Calculated properties

formula  space group  system  method  volume per atom [Å³/atom]  lab value
NaH3N3C3O3Cl  R3m  -0.75% biaxial strain in the (0001) plane  PBEsol  14  -
Ti-Co-Cu-In compound TiCoCuIn  #216  -  PBEsol  14  -
In2CuAg  Pm  -  r2SCAN  19  -
lithium iridium bismuth oxide (LiIrBi₂O₆)  #146  -2.4% isotropic strain within the (112̄0) plane  PBEsol  12  -
Ti3S3Se2Te  R3  -  vdW-DF-C09  21  -
LT-TiPtGe  -  P = 10 GPa  HSE06  17  -
KTlCu₄Nb₂S₈  #6  -  HSE06  25  -
Ba₄Te₃O  #221  -  rMS-RPBEl  41  -
Zr₂OS  #194  -  PBEsol  14  -
strontium gold arsenide (Sr₂AuAs)  #225  -  TM  27  -
bismuth niobium oxide (BiNbO₄)  #36  +0.75% strain applied along the [010] axis  HISS  14  unstrained BiNbO4 (P-1): volume 13.55 Å³/atom (diffraction)
BaMg₂SbBi  #8  -  PET-OMAD-S (machine-learned potential)  32  -